Simulation summary

At the PBEsol level, hexagonal LaAuAs (space group P6_3/mmc) (in the unit cell of LaPdAs) (remark: without LO-TO splitting) shows a highest Γ-point phonon frequency of 212 1/cm. At the HSE06 level, tetragonal HfTiNbGe (space group P4mm) (remark: without LO-TO splitting) shows a highest Γ-point phonon frequency of 262 1/cm. At the r2SCAN level, rhombohedral Ga3AlPAs3 (space group R3m) (under an applied pressure of 6 GPa) (remark: without LO-TO splitting) shows a highest Γ-point phonon frequency of 414 1/cm. At the PBEsol level, tetragonal Zr2NiIn (space group P4/mmm) (remark: without LO-TO splitting) shows a highest Γ-point phonon frequency of 170 1/cm. At the PBEsol level, rhombohedral TlHCl2 (space group R-3m) (remark: without LO-TO splitting) shows a highest Γ-point phonon frequency of 857 1/cm. At the PBEsol level, rhombohedral SrIrGe2 (space group R-3m) ((0001) in-plane biaxial strain of +0.75%) (remark: without LO-TO splitting) shows a highest Γ-point phonon frequency of 196 1/cm. At the PBEsol level, tetragonal BaCdW2O8 (space group I-4m2) (remark: without LO-TO splitting) shows a highest Γ-point phonon frequency of 980 1/cm. According to EAM (force field), cubic CoNi7 (space group Fm-3m) (remark: without LO-TO splitting) has a highest Γ-point phonon frequency of 322 1/cm. According to r2SCAN, cubic MgHfPd2 (space group Fm-3m) (remark: without LO-TO splitting) has a highest Γ-point phonon frequency of 264 1/cm. At the PET-OMat-S (machine-learned potential) level, tetragonal Ca8SnGeP2 (space group I4/mmm) (under an applied pressure of 1 GPa) (remark: without LO-TO splitting) shows a highest Γ-point phonon frequency of 226 1/cm. At the PBEsol level, MoSiC2 (space group R3m) (remark: without LO-TO splitting) shows a highest Γ-point phonon frequency of 778 1/cm. At the BEEF-vdW level, SrMg4Sc (space group F-43m) (remark: without LO-TO splitting) shows a highest Γ-point phonon frequency of 316 1/cm. At the HSE06 level, tetragonal Ca3BeN2O (space group P4/mmm) (in the unit cell of Sr3BeN2O) (remark: without LO-TO splitting) shows a highest Γ-point phonon frequency of 1104 1/cm. At the HSE06 level, tetragonal RuPt (space group P4/mmm) ([100], [001] shear strain component = +5.4%) (remark: without LO-TO splitting) shows a highest Γ-point phonon frequency of 225 1/cm. At the MACE-MPA-0 (machine-learned potential) level, orthorhombic LuScGe2 (space group Amm2) (remark: without LO-TO splitting) shows a highest Γ-point phonon frequency of 226 1/cm. According to PBEsol, monoclinic SrAl2O4 (space group P2_1/m) (remark: without LO-TO splitting) has a highest Γ-point phonon frequency of 687 1/cm. According to PBEsol, cubic CaF2 (-1% [110] uniaxial strain) (remark: without LO-TO splitting) has a highest Γ-point phonon frequency of 323 1/cm. In experiments on unstrained CaF2 (fluorite, Fm-3m), the highest zone-centre phonon is 320 cm⁻¹ (Raman spectroscopy). According to r2SCAN, In2Al2PAs3 (space group P-4m2) (remark: without LO-TO splitting) has a highest Γ-point phonon frequency of 375 1/cm. According to HISS, 211 MAX phase V2AlC ((11-20) in-plane biaxial strain of -1.5%) (remark: without LO-TO splitting) has a highest Γ-point phonon frequency of 745 1/cm. According to PET-OMat-S (machine-learned potential), cubic MgTiNi2 (space group Fm-3m) (remark: without LO-TO splitting) has a highest Γ-point phonon frequency of 324 1/cm. According to LDA, SnCdS2 (space group R-3m) (on the lattice of SnHgS2) (remark: doubtful: it relaxed to a cell whose proportions differ from the given one's by over 8%; without LO-TO splitting) has a highest Γ-point phonon frequency of 311 1/cm. At the LDA level, cubic Rb3TeF (space group Pm-3m) ((001) in-plane biaxial strain of +2%) (remark: without LO-TO splitting) shows a highest Γ-point phonon frequency of 226 1/cm. According to r²SCAN+D3(BJ), rhombohedral LaHBr2 (space group R3m) (in the unit cell of LaHCl2) (remark: without LO-TO splitting) has a highest Γ-point phonon frequency of 1079 1/cm. At the EAM (force field) level, TaW2Mo (space group Immm) (at 8 GPa) (remark: without LO-TO splitting) shows a highest Γ-point phonon frequency of 251 1/cm.